triclinic CuF6O2 (#2), under 1 GPa | BEEF-vdW | largest spin moment on one atom 0.408 μB
cubic AlCuNbRu (#216) | DFT-r2SCAN | density of states within about 0.2 eV of the Fermi level 0.889 states/eV per atom | mean Fermi velocity 2.671 10⁵ m/s
monoclinic Ag5Ba2S6Y (#12), (010) biaxial strain, ε = -0.5% | DFT-PBEsol | static permittivity 15.4
cubic rhenium trioxide, +1.5% [111] uniaxial strain | WC | volume 13.4 Å³/atom; vs experiment: unstrained ReO3 (Pm-3m): volume 13.02 Å³/atom (diffraction)
hexagonal AuSiSr (#194) | HISS | lowest optical phonon at the zone centre (negative if imaginary) 53.01 cm⁻¹
tetragonal Ge4Ni2TiZr (#99), under 15 GPa | HISS | calculated band gap 0.00 eV
hexagonal CdSe2Sn (#186) | r²SCAN+rVV10 | lowest optical phonon at the zone centre (negative if imaginary) 17.42 cm⁻¹
tetragonal PtSi3Sr (#107) | PET-OMAD-S (machine-learned potential) | shear modulus (Hill average) 48.36 GPa | Young's modulus (Hill average) 124.8 GPa | elastic constant C11 148.4 GPa | elastic constant C12 66.09 GPa | elastic constant C13 75.13 GPa | elastic constant C33 166.7 GPa
orthorhombic N7Sc4Y3 (#71) | DFT-HSE06 | calculated band gap 0.98 eV
monoclinic sulfuric anhydride (#14) | rVV10 | volume 13.2 Å³/atom; vs experiment: volume 13.78 Å³/atom (diffraction)
rhombohedral phosphorus (#166), under 6 GPa | DD-r²SCANH | calculated band gap 0.84 eV; vs experiment: P (black phosphorus, Cmce) at ambient pressure: band gap 0.3 eV (bulk)
rhombohedral In2MgO6Zn2 (#160), (11-20) biaxial strain, ε = +2% | DFT-r2SCAN | lowest optical phonon at the zone centre (negative if imaginary) 55.62 cm⁻¹ | mean electronic relative permittivity 4.104 | long-wavelength refractive index (mean over directions) 2.026
MgPdCuGa (F-43m) | HSE12s | calculated band gap 0.00 eV
Ni2ZrTiO6 (R3) | mTASK | net moment 0.40 μB/atom
rhombohedral Cd2Se3TeZn2 (#160) | DFT-PBEsol (remark: without LO-TO splitting) | top optical phonon 224 cm-1
tetragonal BeS2Zn (#115), under 3 GPa | SCAN | calculated smallest direct gap 3.582 eV
rhombohedral Al2In3PSb4 (#160) | optB88-vdW | energy of formation -0.17 eV/atom
tetragonal Cu2FePt (#99) | DFT-HSE06 (remark: without LO-TO splitting) | top optical phonon 242 cm-1
BeAgVO4 (I-4) | SevenNet-l3i5 (machine-learned potential) (remark: without LO-TO splitting) | top optical phonon 829 cm-1
rhombohedral As2CaIn2 (#166) | PET-OMAD-S (machine-learned potential) | shear modulus (Hill average) 28.40 GPa | Young's modulus (Hill average) 71.38 GPa | elastic constant C11 96.21 GPa | elastic constant C12 25.02 GPa | elastic constant C13 27.70 GPa | elastic constant C33 87.16 GPa
trigonal HfIr2Sc2 (#164) | DFT-PBEsol | density of states within about 0.2 eV of the Fermi level 0.585 states/eV per atom
tetragonal NiPt2W (#119), with the lattice vectors of TaPt2Ni | DFT-HSE06 | net moment 0.22 μB/atom
BaCa3Sn2Bi2 (Fmmm) | DFT-r2SCAN | energy of formation -0.71 eV/atom
Mg2BeZn3Te6 (P3m1) | DFT-r2SCAN | lowest optical phonon at the zone centre (negative if imaginary) 24.28 cm⁻¹ | lattice thermal conductivity across the c axis at 300 K 10.39 W/(m K)